r²SCAN+rVV10 predicts that Sb2TeI (space group R-3m) has a formation energy from the elements of -0.17 eV/atom.
r²SCAN gives gehlenite (dicalcium aluminosilicate) a VB1–VB2 splitting of 0.00 eV.
r²SCAN gives YPd3Ga4 (space group P4/mmm) a plasma frequency ω$_p$ of 6.34 eV, a root-mean-square Fermi velocity of 7.84 ×10⁵ m/s, a ρλ of 9.98 ×10⁻¹⁶ Ω m², a min. plasma freq. of 5.01 eV, a max. plasma freq. of 6.91 eV and a figure of merit ρλ along the optimal transport axis of 8.48 ×10⁻¹⁶ Ω m².
r²SCAN gives Ta$_3$NbC$_2$As$_2$ (space group P3m1) a 400–700 nm absorption cross section per volume of a sphere in water in the small-particle limit of 14 μm²/μm³ and a 700–1350 nm absorption cross section per volume of a sphere in water in the small-particle limit of 4.8 μm²/μm³.
r²SCAN predicts that Zr$_2$Ru$_5$GeSi$_2$ (space group P4/mbm) has an electric field gradient V$_{zz}$ at Zr of 6.09 ×10²¹ V/m², an EFG asymmetry parameter η at the Zr site of 0.71, an absolute value of the nuclear quadrupole coupling constant of zirconium of 25.9 MHz, a highest NQR transition frequency for Zr of 7.20 MHz, an electric field gradient V$_{zz}$ at Ge of 7.16 ×10²¹ V/m² and an EFG asymmetry parameter η at the Ge site of 0.00.
r²SCAN gives Sc$_5$IrAu$_2$ (space group Pbam) an elastic stiffness C44 of 41.9 GPa, an elastic stiffness C55 of 42.5 GPa and an elastic stiffness C66 of 32.1 GPa.
r²SCAN+rVV10 gives Cs2Li2NpS4 (space group C2/m) an elastic stiffness C46 of 1.7 GPa.
r²SCAN+rVV10 shifted to the HSE06 gap predicts that Tl$_2$Ac$_2$Ti$_3$O$_{10}$ (space group I4/mmm) has an energy at which direct absorption first reaches 1 per micrometre of 4.18 eV, a calculated onset energy in excess of the band gap E$_g$ of 1.61 eV, an energy at which direct absorption first reaches 10 per micrometre of 4.31 eV, an absorption coefficient at 589 nm from direct transitions of 0.00 per μm and an ideal solar conversion efficiency of a 0.5 micron thick PV cell without phonon-assisted absorption of 0.1 %.
r²SCAN+rVV10 predicts that Cs$_2$Ce$_2$CdS$_6$ (space group C2/m) has a calculated energy gap of 1.38 eV.
r²SCAN+rVV10 gives C4H9B5La2O15 (space group Cc) a bulk modulus of elasticity of 48.7 GPa.
r²SCAN+rVV10 predicts that C$_{18}$H$_8$B$_2$N$_4$S$_4$ (space group P$\bar{1}$) has a hole mass m$_h$ at 3° off the b-axis of 1.4 mₑ, a valence-band hole effective mass at an angle of 8° to the reciprocal axis c* of 9.5 mₑ and a hole effective mass at 2° from the a* axis of 27 mₑ.
r²SCAN+rVV10 predicts that barium hexafluoroarsenate (Ba(AsF$_6$)$_2$) (space group P1) has a n(F 2p) per atom summed over filled states of 5.6 and a F 2p-band center vs. VBM (occupied states) of -1.69 eV.
r²SCAN+rVV10 predicts that CrO3 (space group P21/c) has a mean atomic volume of 14.3 Å³ per atom. Measurements on CrO3 (Ama2) find a volume of 14.71 Å³/atom (diffraction).
r²SCAN+rVV10 predicts that C$_{24}$H$_{16}$Cl$_2$Cu$_2$N$_2$O$_2$ (space group P$\bar{1}$) has an E$_{hull}$ of 236 meV per atom, a cohesive energy of 5.28 eV/atom and a density of 1.96 g/cm^3.
r²SCAN gives silver hexafluorotitanate (Ag$_2$TiF$_6$) (space group P4$_2$/mnm) a pressure derivative of the band gap of -79.5 meV/GPa, a calculated dE_g/d ln V of 4.03 eV, a calculated change in the smallest direct energy gap per unit volumetric strain of 4.03 eV and a bulk modulus of elasticity of 50.8 GPa.
r²SCAN predicts that CaPtZn$_2$Ge (space group Imm2) has a reflectance at 450 nm of 44 %, a reflectance at 550 nm of 57 %, a reflectance at 633 nm of 66 % and a reflectance at 650 nm of 66 %.
r²SCAN+rVV10 predicts that CeHg$_2$I$_8$ (space group C2/m) has an E$_{hull}$ of 78 meV per atom, a cohesive energy of 2.29 eV/atom, a density of 5.64 g/cm^3 and a formation energy per atom including spin-orbit coupling of -0.710 eV/atom.
r²SCAN gives Ca$_2$MgPd$_2$ (space group Immm) an electric field gradient V$_{zz}$ at Ca of -1.84 ×10²¹ V/m², an EFG asymmetry parameter η at the Ca site of 0.95, an absolute value of the nuclear quadrupole coupling constant of calcium of 1.82 MHz, a highest NQR transition frequency for Ca of 0.352 MHz, an electric field gradient V$_{zz}$ at Mg of 2.27 ×10²¹ V/m² and an EFG asymmetry parameter η at the Mg site of 0.81.
r²SCAN+rVV10 predicts that C10H22O2 (space group P21/c) has a Bader partial charge averaged over C sites of 0.12 e, a Bader partial charge averaged over H sites of 0.05 e and a Bader partial charge averaged over O sites of -1.20 e.
r²SCAN predicts that UFeGeN (space group P4/nmm) has a DOS(E$_F$) (with SOC) of 0.81 per eV per atom.
r²SCAN+rVV10 gives C$_{12}$H$_{25}$NO$_5$ (space group P1) an average electron effective mass of 8.70 mₑ.
r²SCAN predicts that Sc5Ru4Pd (space group P4/mmm) has an unscreened Drude plasma frequency ħω_p of 5.54 eV, a lowest principal unscreened plasma frequency of 5.30 eV, a lowest plasmon excitation energy of 11.01 eV, a solar absorptance α$_s$ (opaque) of 42 %, a visible light transmission (VLT) through a 10 nm film of 34 % and an energy width ΔE of the hyperbolic window of 0.00 eV.
r²SCAN+rVV10 gives digallium trisulfide (Ga$_2$S$_3$) (space group I4$_1$md) a hole effective mass in the ab plane of 0.81 mₑ and a hole eff. mass (c direction) of 3.3 mₑ.
r²SCAN gives ScCuAg$_2$ (space group I$\bar{4}$m2) an ε″ (interband, 0.5 eV) of 59, an ε″ (interband, 0.75 eV) of 53, an ε″ (interband, 1 eV) of 34, an ε″ (interband, 1.25 eV) of 17, an ε″ (interband, 1.5 eV) of 12 and an ε″ (interband, 2 eV) of 9.8.